Simulation summary

[r2SCANh] In4GaSb3As2 in Imm2, #44: theoretical minimum vertical band gap = 0.422 eV
[DFT-HSE06] HfSiC2 in P63mc, #186: theoretical minimum vertical band gap = 1.835 eV
[DFT-PBEsol] hexagonal WO3 in P6/mmm, #191, under an applied pressure of 1.5 GPa: V/N = 15.0 Å3/atom [experiment: WO3 (P6/mmm) at ambient pressure: volume 14.99 Å³/atom (diffraction)]
[PET-OMat-S+D3(BJ) (machine-learned potential)] GaAl4As5 in R3m (remark: without LO-TO splitting): maximum zone-center phonon frequency (no LO-TO splitting) = 388 cm⁻¹
[rVV10] 1T-CrSe2, +2% [11-20] uniaxial strain: mean transverse normal strain = -0.599 %
[rev-vdW-DF2] WReTe4 in P-6m2: V/N = 25.7 Å3/atom
[DFT (LDA)] orthorhombic InS in Pnnm, #58, +1.5% shear, axes [100] and [001]: elastic strain energy = 0.203 meV per atom, shearing stress = 0.191 GPa
[PBE+U] Gd2AgC10 in Cmmm, #65: V/N = 11.5 Å3/atom
[AM05] rock-salt SnS in Fm-3m: vL (polycrystal) = 4.460 km s⁻¹, aggregate shear-wave velocity VS = 2.522 km s⁻¹, Debye characteristic temperature from elastic data = 290.7 K [experiment: SnS (Pnma): longitudinal speed of sound 3715 m/s (ultrasonic pulse echo), transverse speed of sound 1701 m/s (ultrasonic pulse echo); SnS (orthorhombic, Pnma): Debye temperature 270 K (80 K)]
[DFT-PBEsol] layered hexagonal ScN: V/N = 13.2 Å3/atom [experiment: ScN (Fm-3m): volume 10.94 Å³/atom (diffraction)]
[DFT-PBEsol] ScGe2NbO8 in I-4, +2% uniaxial strain along [001]: V/N = 10.1 Å3/atom
[DFT-PBEsol] C36 TiCo2, -1% [0001] uniaxial strain: V/N = 11.7 Å3/atom [experiment: unstrained TiCo2 (Fd-3m): volume 12.55 Å³/atom (diffraction)]
[DFT-HSE06] ZnGeN2 in R3m: theoretical minimum vertical band gap = 0.507 eV [experiment: ZnGeN2 (Pna21): band gap 3.42 eV (powder)]
[DFT (LDA)] MoSe2, ultrathin sheet, both in-plane lattice constants changed by +2.25%: hole effective mass (harmonic mean over directions) = 2.529 m₀
[DFT-PBE] CdSiO3 in Cm, #8: ΔHf = -1.78 eV per atom [experiment: CdSiO3 (monoclinic, P21/c): formation enthalpy -1189 kJ/mol (298 K)]
[SCAN] ScNbO4 in P-4m2, #115 (remark: doubtful: it includes the strain energy of another functional's geometry): ΔHf = -3.31 eV per atom